Computed values

Within BLYP, β-gallium oxide (space group C2/m) is found to have a cell volume per atom of 11.3 Å^3/atom. In the lab, Ga2O3 (C2/m) shows a volume of 10.44 Å³/atom (273 K, diffraction).

Within RPBE, rock-salt chromium nitride is found to have a cell volume per atom of 9.0 Å^3/atom. In experiments on it, the volume is 8.92 Å³/atom (diffraction).

Within PBE, monoclinic thallium gallium diselenide (remark: it relaxed far from the starting structure) is found to have a cell volume per atom of 30.1 Å^3/atom. In the lab, TlGaSe2 (C2/c) shows a volume of 28.00 Å³/atom (diffraction).

Within BEEF-vdW, Gd(NO$_{3}$)(OH)$_{2}$ (space group P2$_{1}$) is found to have a cell volume per atom of 11.0 Å^3/atom. When it is measured, the volume is 10.11 Å³/atom (296 K, diffraction).